Computed values

Task: estimate the r2SCAN+rVV10 result for HfGeS [#129].
Answer: volume 17 Å³/atom
In experiments on it, the volume is 17.25 Å³/atom (diffraction).

Task: estimate the r2SCAN meta-GGA result for IrRu [#141].
Answer: density of states within about 0.2 eV of the Fermi level 0.899 states/eV per atom, mean Fermi velocity 6.654 10⁵ m/s, Drude plasma energy (mean over directions) 9.830 eV, Drude plasma energy (in the basal plane) 9.998 eV, Drude plasma energy (along c) 9.484 eV and resistivity times mean free path, ρλ (mean over directions) 4.060 10⁻¹⁶ Ω m²

Task: estimate the r2SCAN meta-GGA result for Ba5P4 [#64].
Answer: mean electronic relative permittivity 8.182 and long-wavelength refractive index (mean over directions) 2.860

Task: estimate the DD-RSH-CAM result for thortveitite (Sc2Si2O7) [C2/m] (+3% biaxial strain in the (100) plane).
Answer: calculated band gap 8.6 eV

Task: estimate the SCAN+rVV10 result for ordered Mg0.5Zn0.5Se [#115].
Answer: volume 24 Å³/atom

Task: estimate the PET-MAD-S 1.6 (machine-learned potential) result for ordered CdS0.25Te0.75 [#121].
Answer: volume 33 Å³/atom

Q: What does DFT (PBEsol) give for GeMoO4 [#109]?
A: The net magnetic moment is 0.3 μB/atom.

Task: estimate the HSE06 hybrid DFT result for Y3Sc2GaN6 [#65] (at the lattice parameters of Y3Sc2InN6).
Answer: calculated smallest direct gap 1.278 eV

Task: estimate the PBEsol+SOC result for tetragonal scheelite BiVO4 [I41/a].
Answer: calculated band gap 2.0 eV

Q: What does RS-DDH give for Al3BP3Sb [#38]?
A: The calculated band gap is 1.4 eV.

Q: What does rSCAN give for B2NP [Pmn21]?
A: The hole mass (harmonic mean over directions) is 0.351 m_e.

Q: What does PET-OMAD-S (machine-learned potential) give for ordered In0.5Al0.5P0.5Sb0.5 [#115]?
A: The shear modulus (Hill average) is 26.99 GPa, the Young's modulus (Hill average) is 70.02 GPa, the elastic constant C11 is 101.6 GPa, the elastic constant C12 is 25.44 GPa, the elastic constant C13 is 44.92 GPa and the elastic constant C33 is 83.47 GPa.

Q: What does SCAN give for Ti2InN [#166] (remark: doubtful: it includes the strain energy of another functional's geometry)?
A: The formation energy is -1.2 eV/atom.

Q: What does r2SCAN+D3(BJ)-ATM give for ordered CuS0.4Se0.2Te0.4 [#160]?
A: The volume is 20 Å³/atom.

Q: What does DFT-LDA give for Si7C [#38] ((010) biaxial strain, ε∥ = -3%, ε⊥ = 0)?
A: The density of states within about 0.2 eV of the Fermi level is 0.146 states/eV per atom.

Q: What does r2SCAN meta-GGA give for RbPbIrH6 [#156]?
A: The volume is 14 Å³/atom.